Simulation summary

tetragonal Ir1 Mn2 Ni1 [No. 119]; DFT (r2SCAN); magnetization M 0.0 Bohr magnetons per atom
trigonal As2 Eu1 Zn2 [No. 164]; DFT (r2SCAN); magnetization M 1.4 Bohr magnetons per atom; vs measured: saturation moment per atom = 1.4 μB (trigonal, single crystal, 2 K, VSM magnetization)